Calculated properties

Compound; Space group; System; Theory; Remark; Result; expt.
hexagonal Ba2Li2CS; P-6m2, #187; -; LDA; -; calculated minimum direct energy gap 0.580 eV; -
monoclinic ordered Sn0.5Si0.5O2; Pc, #7; -; LDA; -; "cell parameter a 5.457 Å; length of lattice vector b 8.016 Å; cell parameter along the c axis 4.175 Å"; -
trigonal GaAl3N3P; P3m1, #156; neutral aluminum-on-gallium antisite defect, 32-atom cell; PBE; -; D(E) averaged from about 0.4 eV below to about 0.4 eV above EF 0.064 states/eV per atom; -
cubic LiAgTe; F-43m, #216; -; HSE06@PBE; -; calculated energy band gap 1.64 eV; -
wurtzite GaP(11-20) surface; -; 7.8 Å film; PBEsol; -; calculated minimum direct energy gap 1.912 eV; GaP (P63mc): band gap = 2.19 eV (nanostructure, film, 10 K, photoluminescence excitation)
β-Y2Si2O7(110) surface; -; 5.4 Å film; HSE06@PBE; -; calculated energy band gap 5.36 eV; -
orthorhombic Ca12Bi2PSb3O3; Fmm2, #42; -; r2SCAN; doubtful: it includes the strain energy of another functional's geometry; E_form -1.81 eV atom⁻¹; -
trigonal WSiC2(11-20) surface; P3m1, #156; 4.6 Å film; r2SCAN; -; electron work function 4.43 eV; -
tetragonal TiReFeCo(110) surface; P4mm, #99; 8.3 Å film; PBEsol; doubtful; electron work function 4.58 eV; -
KBrF6; R-3; (11-20) surface, 11.3 Å film; HSE06@PBE; -; calculated minimum direct energy gap 5.073 eV; -
monoclinic Ba2SrCdGe4Si; Cm, #8; neutral strontium-on-barium antisite defect (13-fold site), 27-atom cell; PBE+D3; -; calculated occupied-unoccupied gap 0.000 eV; -
Li2Au3Sn; C2/m; -; SevenNet-0 (machine-learned potential); -; E_form -0.43 eV atom⁻¹; -
β-Si3N4; P6_3/m, #176; -; mBJ; -; "calculated width of the largest electronic gap close to EF 5.813 eV; calculated occupied-unoccupied gap 5.813 eV"; Si3N4 (amorphous): band gap = 5.0 eV (298 K)
SrCaSbI; P4/mmm; (110) surface, 6.6 Å film; PBE+D3(BJ); -; calculated energy band gap 0.84 eV; -
C11b Cr2Al; I4/mmm; (100) surface, 4.4 Å film; r2SCAN; doubtful: the average over energy may be far from the value at the Fermi level itself, and can even change the other way; D(E) averaged from about 0.2 eV below to about 0.2 eV above EF 1.073 states/eV per atom; -
orthorhombic Ag3Sn(100) surface; -; 7.2 Å film; LDA; -; γ_surf 1.05 J/m²; -
triclinic AlIn5P2As3Sb; P1, #1; -; r2SCAN; -; average volume per atom 27.5 Å³/atom; -
W3MoSe8; Pmm2; neutral W vacancy (site 1 of 3), 24-atom cell; PBE+D3(BJ); -; "mean outward displacement of first-shell atoms from the defect site -0.036 Å; displacement d_max of the most displaced host atom 0.053 Å"; -
Bi3SbSeTe5; Pm; -; PBE+D3(BJ); -; "cell parameter a 7.473 Å; length of lattice vector b 4.311 Å; cell parameter along the c axis 10.31 Å; calculated density 7.550 g cm⁻³; mean nearest-neighbour distance 3.012 Å; conventional unit-cell parameter β 104.0 degrees"; -
trigonal PbSi5Ge6; P3m1, #156; -; r2SCAN; -; "cell parameter a 3.992 Å; cell parameter along the c axis 19.80 Å"; -
K3Na3B2S6; P-1; -; LDA; -; "calculated width of the largest electronic gap close to EF 2.387 eV; calculated occupied-unoccupied gap 2.387 eV"; -
rhombohedral ordered In0.5Al1.5O3; R3, #146; substitutional nitrogen on the oxygen site (4-fold site), 16.7% N; mBJ; doubtful; calculated width of the largest electronic gap close to EF 3.052 eV; -
cubic TiTaRe2(110) surface; Fm-3m, #225; 6.7 Å film; PBE; -; D(E) averaged from about 0.2 eV below to about 0.2 eV above EF 1.171 states/eV per atom; -
hexagonal ordered AlSe0.5S0.5; P-6m2, #187; neutral missing aluminum atom (next to 1 Al and 3 S), under +1.5% of biaxial strain in the (0001) plane (on the ordered crystal's own axes), 32-atom cell; PBE+D3(BJ); -; largest local magnetic moment (spin contribution) 0.068 μB; -
NbW3Se7S; Pm; -; r2SCAN; doubtful: it includes the strain energy of another functional's geometry; alloy formation enthalpy from the Pm parent compounds NbW3Se8 and NbW3S8 10.87 meV/atom; -
InBiPBr; -; sheet, under +2% of biaxial strain in its plane; revTPSS; doubtful; electron work function 4.80 eV; -
In2SeS; P63mc; -; PBE+D3(BJ); -; "C13 12.95 GPa; C33 37.15 GPa; C44 8.77 GPa"; -
orthorhombic Cs2MnS2; Ibam, #72; -; PBE; -; calculated energy band gap 1.22 eV; -
trigonal TaWSSe3; P3m1, #156; neutral missing selenium atom (site 1 of 3), 24-atom cell, from the pure elements; LDA; doubtful: it includes the strain energy of another functional's geometry; formation enthalpy 2.85 eV; -
Cd2HgZn2S5; R3m; Bi substituting for S (next to 4 Zn), 6.67% Bi; PBE; -; calculated occupied-unoccupied gap 0.000 eV; -
tetragonal Hf2Si2SeS; P4mm, #99; -; PET-OMAD-S (machine-learned potential); -; bulk modulus B0 128 GPa; -
rhombohedral NaBiSeTe(11-20) surface; R3m, #160; 8.7 Å film; PBE; -; CBM depth below vacuum 3.50 eV; -